Calculated properties

Task: estimate the GGA-PBEsol result for CV2 (space group P-3m1) (biaxial ε_∥ = +1.5%, (0001) plane) (remark: without LO-TO splitting).
Answer: highest optical phonon frequency at Γ 684 cm^-1

Q: What does GGA-PBEsol give for MoN2W (space group P-3m1) (remark: without LO-TO splitting)?
A: The highest optical phonon frequency at Γ is 633 cm^-1.

Task: estimate the GGA-PBEsol result for Se2Ti (space group P42/nmc) (under 8 GPa) (remark: without LO-TO splitting).
Answer: highest optical phonon frequency at Γ 271 cm^-1

Task: estimate the MACE-MPA-0 (machine-learned potential) result for GePd4Si (space group Pmmn) (remark: without LO-TO splitting).
Answer: highest optical phonon frequency at Γ 334 cm^-1

Task: estimate the PBE+D3 result for wurtzite AlSb (remark: without LO-TO splitting).
Answer: highest optical phonon frequency at Γ 321 cm^-1
Experiment gives AlSb (F-43m) a highest zone-centre phonon of 319 cm⁻¹ (infrared reststrahlen reflectivity).

Task: estimate the LDA+U result for zinc-blende OZn (biaxial ε_∥ = -1.5%, (111) plane) (remark: without LO-TO splitting).
Answer: highest optical phonon frequency at Γ 443 cm^-1
Experimentally, OZn (P63mc) has a highest zone-centre phonon of 552 cm⁻¹ (the silent B1 mode, at 10 K, by inelastic neutron scattering, on a single crystal).

Q: What does GGA-PBEsol give for rock-salt BaSe (space group Fm-3m) (biaxial ε_∥ = -0.75%, (001) plane) (remark: without LO-TO splitting)?
A: The highest optical phonon frequency at Γ is 114 cm^-1.
In the lab, unstrained BaSe (Fm-3m) shows a highest zone-centre phonon of 100 cm⁻¹ (infrared reflection TO mode).

Task: estimate the GGA-PBEsol result for AgCuI2 (space group P-4m2) (remark: without LO-TO splitting).
Answer: highest optical phonon frequency at Γ 145 cm^-1

Task: estimate the PET-OMat-S+D3(BJ) (machine-learned potential) result for Al3As4In2Sb (space group R3m) (remark: without LO-TO splitting).
Answer: highest optical phonon frequency at Γ 366 cm^-1

Q: What does GGA-PBE give for wurtzite CuI (+0.8% [0001] uniaxial strain) (remark: without LO-TO splitting)?
A: The highest optical phonon frequency at Γ is 134 cm^-1.
In the lab, unstrained CuI (F-43m) shows a highest zone-centre phonon of 133 cm⁻¹ (single crystal, 80 K, Raman).

Task: estimate the PET-OMat-S (machine-learned potential) result for Ba2O6SnTi (space group Fm-3m) (biaxial ε_∥ = +1.2%, (001) plane) (remark: without LO-TO splitting).
Answer: highest optical phonon frequency at Γ 695 cm^-1

Task: estimate the GGA-PBEsol result for Ge4SSe3 (space group P4/mmm) (remark: without LO-TO splitting).
Answer: highest optical phonon frequency at Γ 193 cm^-1

Task: estimate the MACE-MPA-0 (machine-learned potential) result for NiSc (space group Pm-3m) ((001) in-plane biaxial strain of +3%, no out-of-plane cell relaxation) (remark: without LO-TO splitting).
Answer: highest optical phonon frequency at Γ 153 cm^-1

Q: What does PBE+D3(BJ) give for CdI2-type Se2Sn ((0001) in-plane biaxial strain of +2%, no out-of-plane cell relaxation) (remark: without LO-TO splitting)?
A: The highest optical phonon frequency at Γ is 232 cm^-1.

Q: What does optB88-vdW give for AlGaIn2Sb4 (space group Pm) (remark: without LO-TO splitting)?
A: The highest optical phonon frequency at Γ is 289 cm^-1.

Task: estimate the GGA-PBEsol result for AlB2-type B2Y (space group P6/mmm) (biaxial ε_∥ = +1.6%, (0001) plane) (remark: without LO-TO splitting).
Answer: highest optical phonon frequency at Γ 592 cm^-1

Q: What does PBE+D3(BJ) give for 4H-S2Sn (space group P63mc) (biaxial ε_∥ = -1.6%, (0001) plane) (remark: without LO-TO splitting)?
A: The highest optical phonon frequency at Γ is 362 cm^-1.
Measurements on unstrained S2Sn (P-3m1) find a highest zone-centre phonon of 339 cm⁻¹ (single crystal, room-temperature far-infrared reflectivity).

Q: What does GGA-PBE give for SnSi7C8 (space group Pm) (+2.25% shear strain between [010] and [001]) (remark: without LO-TO splitting)?
A: The highest optical phonon frequency at Γ is 896 cm^-1.

Q: What does DFT-LDA give for AsLi3 (space group Fm-3m) (remark: without LO-TO splitting)?
A: The highest optical phonon frequency at Γ is 394 cm^-1.

Task: estimate the SevenNet-0 (machine-learned potential) result for Ca2O6RuSn (space group I4/m) (remark: without LO-TO splitting).
Answer: highest optical phonon frequency at Γ 733 cm^-1

Task: estimate the PET-OMat-S (machine-learned potential) result for Al2PdSn2 (space group P-3m1) (remark: without LO-TO splitting).
Answer: highest optical phonon frequency at Γ 266 cm^-1

Q: What does GGA-PBE give for rutile GeO2 (space group P42/mnm) (biaxial ε_∥ = +1.5%, (110) plane) (remark: without LO-TO splitting)?
A: The highest optical phonon frequency at Γ is 762 cm^-1.
Experiment gives unstrained GeO2 (rutile, P42/mnm) a highest zone-centre phonon of 870 cm⁻¹ (single crystal, nonpolarized backscattering Raman).

Task: estimate the GGA-PBEsol result for Pb2SnTiO6 (space group P4mm) (remark: without LO-TO splitting).
Answer: highest optical phonon frequency at Γ 750 cm^-1

Task: estimate the GGA-PBEsol result for Cd2STe (space group P3m1) (biaxial ε_∥ = +3%, (0001) plane) (remark: without LO-TO splitting).
Answer: highest optical phonon frequency at Γ 253 cm^-1